DFT results

intermetallic CaPb3 (space group Pm-3m, No. 221) | r2SCAN meta-GGA | formation energy: -0.41 eV per atom
KNi3S3 (potassium nickel sulfide) (space group P6_3/m, No. 176) | r²SCAN+rVV10 | formation energy: -0.70 eV per atom
RbAg2Te2 (rubidium silver telluride) (space group I4/mmm, No. 139) | r²SCAN+rVV10 | formation energy: -0.48 eV per atom
manganese orthotellurate (space group R-3, No. 148) | HSE06 hybrid DFT | formation energy: -1.66 eV per atom
intermetallic Ta4FeGa (space group P3m1, No. 156) | r2SCAN meta-GGA | formation energy: -0.04 eV per atom
HgBe2Se3 (mercury beryllium selenide) (space group Cc, No. 9) | HSE06 hybrid DFT | formation energy: -0.68 eV per atom
orthorhombic nickel(II) arsenate | r²SCAN+U | formation energy: -1.42 eV per atom; vs measured: Ni3(AsO4)2 (phase not stated): formation enthalpy -1849.3 kJ/mol, or -1.4744 eV/atom (298.15 K)
1T-molybdenum disulphide | optB86b-vdW | formation energy: -0.69 eV per atom; vs measured: MoS2 (P63/mmc): formation enthalpy -275.7 kJ/mol, or -0.9524 eV/atom (298 K)
ordered Sn0.75Si0.25O2 (space group P3_221, No. 154) | r2SCAN meta-GGA | formation energy: -1.84 eV per atom
ordered Ta0.5Nb0.5O2 (space group I4_1md, No. 109) | HSE06 hybrid DFT | formation energy: -2.65 eV per atom
intermetallic FeCoSn2 (space group P2/m, No. 10) | GGA-PBEsol | formation energy: -0.07 eV per atom
Ca2ZnGa7 (space group P-4m2) | r2SCAN meta-GGA | formation energy: -0.43 eV per atom